Compound, Space group, System, Functional, Remark, Result, measured
scandium nitride Sc6N5, "C2/m, monoclinic", -, DFT (PBEsol), without LO-TO splitting, top zone-centre optical mode 595 cm⁻¹, -
Rh-In compound RhIn4, "P4/mmm, tetragonal", -, DFT (PBEsol), -, min. optical phonon freq. at Γ (imag. as negative) 48.97 cm⁻¹, -
Fe5Co3B4, Cm, "neutral Co vacancy (next to 4 B, 4 Co and 7 Fe), 36-atom cell", DFT (PBEsol), -, DOS near EF (about ±0.4 eV) 0.833 states/eV per atom; near-EF spin polarization -19.61 %; cell spin magnetic moment 33.53 μ_B; maximum site-projected spin moment 2.145 μ_B, -
Co-Pt compound CoPt, "P21/m, monoclinic", -, EAM (force field), -, average volume per atom 13 Å³ per atom, CoPt (P4/mmm): volume = 13.34 Å³/atom (diffraction)
Ti-Co-Cu compound Ti2CoCu, "Fm-3m, cubic", "(110)-oriented surface, thickness t = 8.4 Å", DFT (r2SCAN), -, mean nearest-neighbour distance 2.402 Å; vertical distance between the film's topmost and bottommost nuclei 6.663 Å; shortest interatomic distance 2.349 Å, -
lanthanum zirconium silicide LaZrSi, "P4/nmm, tetragonal", "(100)-oriented surface, thickness t = 10.6 Å", DFT (r2SCAN), -, mean nearest-neighbour distance 2.908 Å; vertical distance between the film's topmost and bottommost nuclei 8.742 Å; shortest interatomic distance 2.727 Å, -
Rh-Co-Cu-Al compound Rh2CoCu2Al5, "Amm2, orthorhombic", -, hybrid DFT (HSE06), doubtful: it includes the strain energy of another functional's geometry, formation energy -0.7 eV per atom, -
alpha-uranium(VI) oxide, "P-3m1, trigonal", -, hybrid DFT (HSE06), -, lattice parameter along the a axis 3.761 Å; c lattice constant 4.083 Å; theoretical density 9.499 g/cm3; mean nearest-neighbour distance 2.130 Å; shortest interatomic distance 2.041 Å, "a = 3.963, c = 4.16 Å (UO3(I), hexagonal, X-ray diffraction), density = 7.3 g/cm³ (α, hexagonal)"
FeB4, Pnnm, "Al substituting for B (6-fold site), 1 in 32", DFT (r2SCAN), -, energy of substitution 2.5 eV, -
CaZr2Pd9, P4/mmm, "Ta substituting for Zr, 1 in 4", DFT (r2SCAN), -, lattice parameter along the a axis 4.009 Å; c lattice constant 12.08 Å; mean distance between the dopant and its 12 nearest neighbours 2.782 Å; relative variation of the volume per atom -0.951 %, -
Ba2PtAuAl4, Amm2, "(010) surface, 4.3 Å film", hybrid DFT (HSE06), -, DOS near EF (about ±0.2 eV) 0.433 states/eV per atom, -
magnesium lanthanum rhodium germanide MgLa2Rh3Ge4, "P-4m2, tetragonal", "K incorporated on the La sublattice, 1 out of 8", hybrid DFT (HSE06), doubtful: it includes the strain energy of another functional's geometry, energy of substitution 3.5 eV, -
CuNiAl12, R-3, -, DFT (r2SCAN), -, DOS near EF (about ±0.4 eV) 0.377 states/eV per atom; formation energy referenced to the R-3 phases of NiAl6 and CuAl6 -0.193 meV atom⁻¹, -
Zr-Nb-W compound ZrNbW4, "F-43m, cubic", "Sc incorporated on the Zr sublattice, 1 out of 4", rev-vdW-DF2, -, DOS near EF (about ±0.4 eV) 0.528 states/eV per atom, -
iron aluminum boride Fe3Al2B2, "Cmmm, orthorhombic", -, SevenNet-0 (machine-learned potential), without LO-TO splitting, top zone-centre optical mode 853 cm⁻¹, -
Ta8Au, I4/mmm, "(110) surface, 13.6 Å film", r2SCAN+SOC, -, workfunction 4.8 eV, -